DFT results

compound; space group; method; result; experimental value
imiterite Ag2HgS2; -; HSE06 hybrid DFT; computed bandgap 1.46 eV; -
palladium(IV) fluoride (PdF4); Fdd2; r2SCAN+rVV10; formation energy -1.39 eV per atom; -
hexagonal soda ash; -; HSE06 hybrid DFT; computed bandgap 5.13 eV; -
rubidium tetrachlorocuprate(II) (Rb2CuCl4); Cmce; r2SCAN+rVV10; "Cl2 release energy 2.72 eV per molecule; first-step weight loss due to Cl2 release 18.8 %"; -
SrCaMnO4; I4mm; r2SCAN+U; "D_calc 4.81 g/cm^3; formation energy ΔE_cp relative to the most competing phases 15 meV atom⁻¹"; -
hollandite-type KIr4O8; I4/m; DFT (PBE); "D_calc 9.60 g/cm^3; formation energy ΔE_cp relative to the most competing phases 34 meV atom⁻¹; E_coh per atom 5.09 eV per atom; D(E_F) 0.76 per eV per atom"; -
FeTiTe2; P-3m1; r2SCAN meta-GGA; "largest atomic magnetic moment 3.05 Bohr magnetons; μ_0M_s 0.00 T; magnitude of the spin polarization at the Fermi level 0.0 %"; -
Rb2CaMgH6; Fm-3m; r2SCAN meta-GGA; "D_calc 2.54 g/cm^3; formation energy ΔE_cp relative to the most competing phases 17 meV atom⁻¹; E_coh per atom 2.34 eV per atom"; -
Mn5AsTe8; P3m1; HSE06 hybrid DFT; computed minimum direct band gap 0.95 eV; -
MnIrF6; P-1; r2SCAN+U; formation energy -2.19 eV per atom; -
double perovskite barium gadolinium tantalum oxide; I4/m; r2SCAN meta-GGA; formation energy -3.43 eV per atom; -
cuprous aluminum tetrabromide (CuAlBr4); P-42c; r2SCAN+rVV10; atomic volume 27.8 Å^3/atom; volume = 29.04 Å³/atom (293 K, diffraction)
TlAgTe; P21/m; r2SCAN+rVV10; "shear modulus G 8.9 GPa; elastic modulus (E) 24.4 GPa"; -
ordered Ta0.4Nb0.6As0.4P0.6; P6_3/mmc; HSE06 hybrid DFT; computed bandgap 0.00 eV; -
Li3Gd5Pt3Te9; P31m; r2SCAN+rVV10; formation energy -1.27 eV per atom; -
Ca3Pt2Sn3; P-62m; r2SCAN meta-GGA; atomic volume 24.4 Å^3/atom; -
IOF3; P212121; r2SCAN+rVV10; magnetization M 0.00 μB per atom; -
Na3Cd2Bi3; Cmcm; r2SCAN+rVV10; "D_calc 6.39 g/cm^3; formation energy ΔE_cp relative to the most competing phases 58 meV atom⁻¹; E_coh per atom 2.00 eV per atom; D(E_F) 0.074 per eV per atom"; -
ScCrIrO6; P-31c; r2SCAN meta-GGA; atomic volume 10.9 Å^3/atom; -
RhPtSi; Pnma; r2SCAN meta-GGA; "shear modulus G 50.7 GPa; elastic modulus (E) 141 GPa"; -
ordered Au3Se0.5S1.5; P2; r2SCAN+D4; D_calc 9.05 g/cm^3; -
NaSbTe2; P6_3mc; r2SCAN meta-GGA; magnetization M 0.00 μB per atom; -
Ba2TiReO6; Fm-3m; r2SCAN meta-GGA; atomic volume 13.0 Å^3/atom; -
Rb2LiBiF6; Fm-3m; r2SCAN meta-GGA; magnetization M 0.00 μB per atom; -
Zn3(SO4)2(TeO3); P1; HSE06 hybrid DFT; computed minimum direct band gap 5.82 eV; -
UFeRuSi2; P4/nmm; r2SCAN meta-GGA; formation energy -0.61 eV per atom; -
α-titanium nitride bromide; Pmmn; r2SCAN+D3; "D_calc 4.31 g/cm^3; formation energy ΔE_cp relative to the most competing phases -47 meV atom⁻¹"; -
TaMo2O6; P4_2nm; r2SCAN+U; "largest atomic magnetic moment 1.69 Bohr magnetons; μ_0M_s 0.00 T; FM stabilisation energy against the most favourable competing order -7 meV per magnetic atom"; -
copper gallium disulfide (CuGaS2); Pmc2_1; HSE06 hybrid DFT; computed minimum direct band gap 1.90 eV; CuGaS2 (I-42d): band gap = 2.4 eV
LiMnSe2; P3m1; r2SCAN meta-GGA; "D_calc 3.80 g/cm^3; formation energy ΔE_cp relative to the most competing phases 179 meV atom⁻¹; E_coh per atom 3.31 eV per atom; D(E_F) 0.48 per eV per atom"; -
KNiO3; P6_3/mmc; r2SCAN+U; formation energy -0.89 eV per atom; -
K3Nb3O6(BO3)2; P31m; r2SCAN meta-GGA; "D_calc 3.82 g/cm^3; formation energy ΔE_cp relative to the most competing phases -10 meV atom⁻¹; E_coh per atom 6.16 eV per atom"; -